When Cs2KCdF6 [C2/m] is calculated with N12, the volume is 20 Å^3/atom.
We ran SG4 on Ti<sub>5</sub>Cu [Cmmm, orthorhombic] and found that its volume is 16 Å^3/atom.
We ran SevenNet-l3i5+D3(BJ) (machine-learned potential) on HfRhP [F-43m] and found that its formation energy per atom is -0.9 eV per atom.
When CrB-type CaSi is calculated with DFT-r2SCAN, the volume is 24 Å^3/atom. Experiment gives CaSi (Cmcm) a volume of 24.22 Å³/atom (diffraction).
We ran DFT-PBEsol on Ge<sub>5</sub>SSe<sub>2</sub>Te<sub>2</sub> [R3m, rhombohedral] and found that its C<sub>33</sub> is 55.36 GPa, its C<sub>44</sub> is 32.48 GPa, its VRH Poisson's ratio is 0.253, its speed of sound (longitudinal, polycrystalline) is 3.800 km s⁻¹, its polycrystalline shear wave velocity is 2.186 km s⁻¹ and its Debye temperature Θ<sub>D</sub> from the average sound velocity is 254.2 K.
When CuAu-ordered CuAlSe<sub>2</sub> [P-4m2, tetragonal] (+1.6% uniaxial strain along [110], other dimensions held) is calculated with DFT (LDA), the calculated electronic band gap is 0.9 eV. In experiments on unstrained CuAlSe2 (I-42d), the band gap is 2.7 eV.
We ran PET-OMat-S (machine-learned potential) on Sn [Cmcm, orthorhombic] and found that its isotropic average of the lattice thermal conductivity tensor at room temperature is 5.748 W/(m K) and its average κ<sub>L</sub> at room temperature (isotopically pure) is 5.882 W/(m K). Measurements on Sn (β (white tin), I41/amd) find a thermal conductivity of 65 W/(m K) (293 K).
We ran DFT-HSE06 on Fr2KLuI6 [Fm-3m] and found that its calculated electronic band gap is 4.5 eV.
When CaLiLuIn [F-43m, cubic] is calculated with DFT (LDA), the DOS within ~0.2 eV of E<sub>F</sub> is 0.642 states/eV per atom and the Fermi velocity averaged over the Fermi surface is 3.780 10⁵ m/s.
We ran PET-OMat-S (machine-learned potential) on Hf<sub>2</sub>ZrIr<sub>6</sub>Pt<sub>3</sub> [C2/m, monoclinic] (remark: without LO-TO splitting) and found that its highest Γ-point phonon frequency is 207 cm⁻¹.
When GaAlAsSb [Pmm2, orthorhombic] is calculated with DFT-PBEsol, the volume is 26 Å^3/atom.
When CdZn2O3 [Cmc21] is calculated with DFT-r2SCAN, the formation energy per atom is -1.5 eV per atom.